DFT results

compound  symmetry  system  theory  remark  result  experiment
BBa₂Ir₂Pt₂  Imm2  -  r²SCAN  -  formation energy -0.6 eV/atom  -
MnPO3F  P63mc  -  r2SCAN+rVV10  -  largest atomic moment 4.25 μB; magnetisation 0.00 T; lead of parallel spins over the best other order -34 meV per magnetic atom  -
LiOH·2H₂O  Cm  -  r2SCAN+rVV10  -  formation energy -1.2 eV/atom  -
KPdCrF6  P4/nmm  -  r2SCAN+U fit to orders, Monte Carlo  -  Curie temperature by the fit to orders 99 K  -
Heusler MnNi₂Sb  Fm3̄m  -  PBE  -  net magnetic moment 1.0 μB/atom  saturation moment per atom 0.88 μB (L21, spontaneous magnetisation at 4.2 or 5 K)
LaRhTe  F4̄3m  -  r²SCAN  the crystal is unstable  energy to give off solid Te 1.42 eV per atom  -
O₆Sr₂TiV  P4/mmm  double counting: following, kelvin: 600  PBEsol+DMFT at 600 K  -  magnetic ions' share of the states at the poorer edge of the gap by DMFT, taken as 0 if there is no gap or a wide band sets it 0.0 %  -
F₆GdRh  R3̄  -  PBE  -  net magnetic moment 0.9 μB/atom  -
Cr₂OS₂  P4/mmm  -  PBE  -  formation energy -1.0 eV/atom  -
Ba₂SiS₄ (barium thiosilicate)  Pnma  -  r2SCAN+rVV10  -  density 3.94 g/cm³; energy above competing phases -36 meV/atom; cohesive energy 5.00 eV/atom  density 3.88 g/cm³ (orthorhombic, direct density measurement)
Pd₂Sn₂Sr  P4/nmm  -  r²SCAN  -  density 7.68 g/cm³; cohesive energy 4.05 eV/atom; states at Fermi level 0.464 per eV per atom  -
GaGdO₁₂Rb₂Si₄  C2/c  -  r²SCAN  the magnetic order is undecided  largest atomic moment 6.85 μB; magnetisation 0.00 T; lead of parallel spins over the best other order 0.0 meV per magnetic atom  -
Al₃LiNi₂  P3̄m1  -  r²SCAN  -  calculated band gap 0.0 eV  -
Rb2O3H4  Imm2  -  a learned potential, which relaxed it where DFT didn't  -  volume, as a learned potential alone relaxes it 13.80 Å³ per atom; formation energy, as a learned potential alone relaxes it -1.376 eV per atom; energy above rivals, as a learned potential alone relaxes it 22 meV per atom  -
CuORb  I4₁/amd  -  r²SCAN  -  volume 24 Å³/atom  CuORb (I4/m): volume 22.12 Å³/atom (diffraction)
Co2F5  C2/c  -  r2SCAN+U  -  volume 12 Å³/atom  -
F₄MnSn  I4₁md  -  r²SCAN  -  largest atomic moment 4.22 μB; magnetisation 0.00 T; lead of parallel spins over the best other order -20 meV per magnetic atom  -
AgHgO₄V  Pc  -  r²SCAN  -  formation energy -1.4 eV/atom  -
CrKO₆Sn₂  P2/m  -  r2SCAN+U  -  largest atomic moment 2.46 μB; magnetisation 0.00 T; lead of parallel spins over the best other order -2.2 meV per magnetic atom  -
B₂NiTa₂  P4/mbm  -  r²SCAN  -  formation energy -0.7 eV/atom  -
EuSi(PO4)2  C2/m  -  the free ion's multiplets  -  free f ion's effective moment at 300 K 7.9 μB  -
I₄LaTh  Pmma  -  vdW-DF3-opt2  -  volume 37 Å³/atom  -
Nb4B3C2  Cmcm  -  r²SCAN  -  net magnetic moment 0.0 μB/atom  -
Fe₃O₄ (ferroferric oxide)  I4₁/amd  double counting: fixed, kelvin: 600  PBEsol+DMFT at 600 K with a fixed double counting  -  magnetic ions' share of the states at the poorer edge of the gap by DMFT, taken as 0 if there is no gap or a wide band sets it 0.0 %  -
F₆NaScTi  P3̄1c  -  r²SCAN  -  volume 14 Å³/atom  -
CaLa2CoO6  R-3  -  r2SCAN+U  the magnetic order is undecided  largest atomic moment 1.01 μB; magnetisation 0.09 T; lead of parallel spins over the best other order 0.0 meV per magnetic atom  -
IrPS  Pca2₁  -  HSE06  -  calculated band gap 2.5 eV  -
CaCuSi  P6₃/mmc  -  r²SCAN  -  density 3.63 g/cm³; cohesive energy 3.97 eV/atom; states at Fermi level 0.618 per eV per atom  -
AgNO₂ (silver nitrite)  Imm2  -  HSE06  -  formation energy -0.1 eV/atom  formation enthalpy -10.77 kcal/mol (298 K)
CuF₅Mn  P1̄  -  r²SCAN  -  energy above competing phases 28 meV/atom  -
CrMnRbS₂  P4₂/mmc  -  r²SCAN  -  largest atomic moment 3.83 μB; magnetisation 0.00 T  -
CoO(OH) (cobalt oxide hydroxide)  Pnma  spin-restricted  r2SCAN+U  -  bulk modulus 168 GPa  -